{"compound": "YAl2Si2", "space_group": "P-3m1, #164", "method": "PBEsol", "lattice constant a [Å]": 4.176, "lattice constant c [Å]": 6.494, "density [g/cm³]": 3.369, "mean distance to the nearest neighbour [Å]": 2.581, "experiment": "a = 4.195, c = 6.581 Å (diffraction)"}
{"compound": "RuCuAl4", "space_group": "P4/mmm, #123", "system": "-1% (001) biaxial strain", "method": "r2SCAN", "strain normal to the (001) plane [%]": 0.466}
{"compound": "cubic BN", "method": "PET-OMAD-S (machine-learned potential)", "remark": "doubtful: it includes the strain energy of another functional's geometry", "energy relative to the P63/mmc structure [meV/atom]": -38.28}
{"compound": "PtNi3Ge4", "space_group": "Pmc21, #26", "method": "r2SCAN", "density of states within about 0.4 eV of the Fermi level [states/eV per atom]": 0.291}
{"compound": "ordered ZnS0.6Te0.4", "space_group": "R3m, #160", "system": "ε = -3% along [11-20], all other strain components zero", "method": "LDA", "energy relative to the unstrained cell [meV/atom]": 7.593, "uniaxial stress, positive in tension [GPa]": -3.774}
{"compound": "wurtzite InN", "method": "GFN1-xTB (tight binding)", "volume [Å³/atom]": 17, "experiment": "volume = 15.39 Å³/atom (diffraction)"}
{"compound": "ScIn3O6", "space_group": "R3, #146", "method": "SevenNet-l3i5 (machine-learned potential)", "remark": "without LO-TO splitting", "highest zone-center phonon frequency [cm-1]": 583}
{"compound": "LiZnPS4", "space_group": "I-4", "system": "-4.5% biaxial strain in the (001) plane", "method": "PBEsol", "energy relative to the unstrained cell [meV/atom]": 8.494, "mean in-plane stress, positive in tension [GPa]": -1.412}
{"compound": "ordered CsCl0.5Br0.5", "space_group": "R-3m, #166", "method": "PBEsol+D3(BJ)", "mean electron effective mass [m_e]": 0.37}
{"compound": "InVC2", "space_group": "P3m1", "system": "P3m1 order with 20% unlike pairs", "method": "PBE", "remark": "doubtful: a label or description may not fit the structure that was computed", "density of states within about 0.4 eV of the Fermi level [states/eV per atom]": 0.388}
{"compound": "GaAlPAs", "space_group": "P3m1, #156", "system": "+1% (0001) biaxial strain", "method": "PBEsol", "lattice constant a [Å]": 3.964, "lattice constant c [Å]": 12.85, "density [g/cm³]": 3.849, "mean distance to the nearest neighbour [Å]": 2.404, "shortest distance from Ga to its first shell of neighbours [Å]": 2.371, "longest distance from Ga to its first shell of neighbours [Å]": 2.455}
{"compound": "TaReSe3Te", "space_group": "P3m1, #156", "method": "LDA", "remark": "doubtful: it includes the strain energy of another functional's geometry", "formation energy [eV/atom]": -0.4}
{"compound": "NbWMoC3", "space_group": "P-6m2, #187", "system": "14% unlike-species pairs, P-6m2 ordering", "method": "PET-OMat-S (machine-learned potential)", "bulk modulus [GPa]": 328}
{"compound": "ReSSe", "space_group": "P63mc", "method": "revTPSS", "density of states within about 0.2 eV of the Fermi level [states/eV per atom]": 0.707}
{"compound": "Ge3Si3N8", "space_group": "Pm", "method": "PBE+D3", "mean electron effective mass [m_e]": 0.43}
{"compound": "VNbO4", "space_group": "Cmmm, #65", "system": "uniaxial [010] strain of +3%", "method": "PET-OMat-S (machine-learned potential)", "energy relative to the unstrained cell [meV/atom]": 7.328, "uniaxial stress, positive in tension [GPa]": 6.409}
{"compound": "PbFCl-type YOCl", "system": "+3% (001) biaxial strain", "method": "PBEsol", "static dielectric constant": 24}
{"compound": "MgCd2S2Se", "space_group": "P3m1, #156", "method": "LDA", "volume [Å³/atom]": 25}
{"compound": "TaNbCSi", "space_group": "R3m, #160", "method": "PBEsol", "formation energy [eV/atom]": -0.5}
{"compound": "ordered ScI1.5Br1.5", "space_group": "R3, #146", "method": "LDA", "hole mass (harmonic mean over directions) [m_e]": 0.617}
{"compound": "InGaAlP3", "space_group": "P3m1", "method": "GFN1-xTB (tight binding)", "volume [Å³/atom]": 23}
{"compound": "sillimanite (Al2SiO5)", "system": "+3% (100) biaxial strain", "method": "PBEsol", "lattice constant a [Å]": 7.457, "lattice constant b [Å]": 5.964, "lattice constant c [Å]": 7.743, "density [g/cm³]": 3.126, "mean distance to the nearest neighbour [Å]": 1.699, "shortest distance from O to its first shell of neighbours [Å]": 1.593, "experiment": "Al2SiO5 (sillimanite, Pnma): a = 7.488, b = 7.681 Å (single crystal, 298 K, Pbnm setting, single-crystal X-ray diffraction, on the paper's own axes); unstrained Al2SiO5 (sillimanite, Pnma): density = 3.241 g/cm³ (single crystal, 298 K)"}
{"compound": "Zn7S4Se3", "space_group": "R3m, #160", "method": "Stillinger-Weber (force field)", "volume [Å³/atom]": 21}
{"compound": "Rb4PdPtC4", "space_group": "C2/m, #12", "system": "sheared by +1.5% between the [010] and [100] axes", "method": "PBEsol", "remark": "doubtful", "mean electron effective mass [m_e]": 0.35}
{"compound": "La4O3S3", "space_group": "P2/m, #10", "method": "PBEsol", "volume [Å³/atom]": 21}
{"compound": "V3MoO6", "space_group": "R3, #146", "system": "+2.4% (0001) biaxial strain", "method": "HSE06", "remark": "doubtful", "largest spin moment on one atom [μB]": 2.188}
{"compound": "K2La2Si3O10", "space_group": "I4/mmm, #139", "method": "PBEsol", "elastic Debye temperature [K]": 544.8}
{"compound": "Ge2AlTaO6", "space_group": "P4/mmm", "method": "PBE", "density [g/cm³]": 6.332, "mean distance to the nearest neighbour [Å]": 2.033, "lattice constant a [Å]": 3.899, "lattice constant c [Å]": 7.749, "mean distance from the Ge site to its 17 nearest neighbours [Å]": 2.877}
{"compound": "PbSnO3", "space_group": "P4mm", "method": "rev-vdW-DF2", "remark": "doubtful", "hole mass (harmonic mean over directions) [m_e]": 1.722}
{"compound": "MoTeC2Se2", "space_group": "P2/m, #10", "method": "PBE", "remark": "doubtful: it includes the strain energy of another functional's geometry", "formation energy [eV/atom]": 0.8}
{"compound": "KBiHfTiO6", "space_group": "F-43m, #216", "method": "r2SCAN", "remark": "doubtful", "hole mass (harmonic mean over directions) [m_e]": 1.505}
{"compound": "rutile MgF2", "system": "+1% (001) biaxial strain", "method": "PBE", "lowest optical phonon at the zone centre (negative if imaginary) [cm⁻¹]": 97.11, "mean electronic relative permittivity": 1.967, "long-wavelength refractive index (mean over directions)": 1.403, "birefringence (extraordinary less ordinary index)": 0.010, "experiment": "unstrained MgF2 (P42/mnm): refractive index = 1.38 (at 500 nm), size of the birefringence = 0.012 (single crystal, at 589.3 nm); unstrained MgF2 (rutile, P42/mnm): electronic permittivity = 1.91"}